{"formula": "K3OsS4", "sg": "I4/mmm", "xc": "DFT (r2SCAN)", "enthalpy of formation [eV atom⁻¹]": -0.7}
{"formula": "lead(II) metavanadate", "sg": "Pmma", "xc": "DFT-PBEsol", "remark": "doubtful: the gap is so narrow that the bands may be crossed or inverted", "calculated Eg^dir [eV]": 0.649, "measured": "PbV2O6 (Pnma): band gap = 2.6 eV"}